DFT results

formula	space group	system	theory	remark	result	expt.
NbO4Sc	Pmn2_1, no. 31	-2% [001] uniaxial strain	PBEsol	-	first-shell O bond distance (max.) 2.132 angstrom; mean lateral strain ε_lat 0.526 %	-
La2AuCuSe4	Pma2	-3.6% biaxial strain in the (001) plane	PBEsol	-	cell volume per atom 22.7 Å³/atom	-
cubic AlLaO3	Pm-3m, no. 221	-	PBE	without LO-TO splitting	highest optical phonon frequency at Γ 648 1/cm	-
GaNbS4	R-3m, no. 166	-	PET-MAD-S 1.6 (machine-learned potential)	-	cell volume per atom 19.2 Å³/atom	-
ordered Ge0.5Si0.5O2	Cmmm, no. 65	shear strain of +3.38% between the [001] and [100] directions	PBEsol	-	theoretical energy band gap 3.04 eV	-
tetragonal GeO2	-	pressurized to 16 GPa	PBE	without LO-TO splitting	highest optical phonon frequency at Γ 871 1/cm	GeO2 (rutile-type, P42/mnm) at ambient pressure: highest zone-centre phonon = 873 cm⁻¹ (300 K, micro-Raman spectroscopy)
Ge2SbScTe5	P3m1, no. 156	-	HSEsol	-	theoretical smallest direct gap 0.628 eV	-
Mo2N3W	C2/m, no. 12	(001) in-plane biaxial strain of +1%	PBEsol	-	cell volume per atom 10.0 Å³/atom	-
BiScO3	R3c	-	PBE	-	E_form -2.35 eV per atom	-
ordered InP0.5As0.5	P3m1, no. 156	-	PBEsol	doubtful: the gap is so narrow that the bands may be crossed or inverted	theoretical energy band gap 0.07 eV	-
GeHfO4	I-4m2, no. 119	-	PBE	-	lowest optical phonon frequency at Γ (imaginary shown as negative) 135.4 1/cm; mean clamped-ion dielectric constant 4.243; static refractive index n(0) averaged over directions 2.060; extraordinary minus ordinary refractive index 0.010	-
Fe5Si3	P63/mcm	-	CHGNet 0.3.0 (machine-learned potential)	-	cell volume per atom 11.1 Å³/atom	volume = 11.58 Å³/atom (diffraction)
gray antimony (Sb)	-	-	PBE	without LO-TO splitting	highest optical phonon frequency at Γ 146 1/cm	highest zone-centre phonon = 149.2 cm⁻¹ (rhombohedral beta-phase (grey arsenic type), Raman spectroscopy)
Co2Ir	P-3m1, no. 164	(0001) in-plane biaxial strain of +0.8%	PBEsol	-	unit-cell parameter a 2.630 angstrom; length of lattice vector c 12.06 angstrom; density 14.25 g/cm^3; ⟨dNN⟩ 2.464 angstrom; minimum first-shell coordination distance d_min of Ir 2.557 angstrom; first-shell Ir bond distance (max.) 2.727 angstrom	-
chalcopyrite CuInSe2	I-42d	+1% biaxial strain in the (001) plane	PET-OMat-S+D3(BJ) (machine-learned potential)	-	cell volume per atom 24.5 Å³/atom	unstrained CuInSe2 (I-42d): volume = 24.24 Å³/atom (diffraction)
Mg2PdZn	P4/mmm, no. 123	-2% [110] uniaxial strain	PBEsol	without LO-TO splitting	highest optical phonon frequency at Γ 292 1/cm	-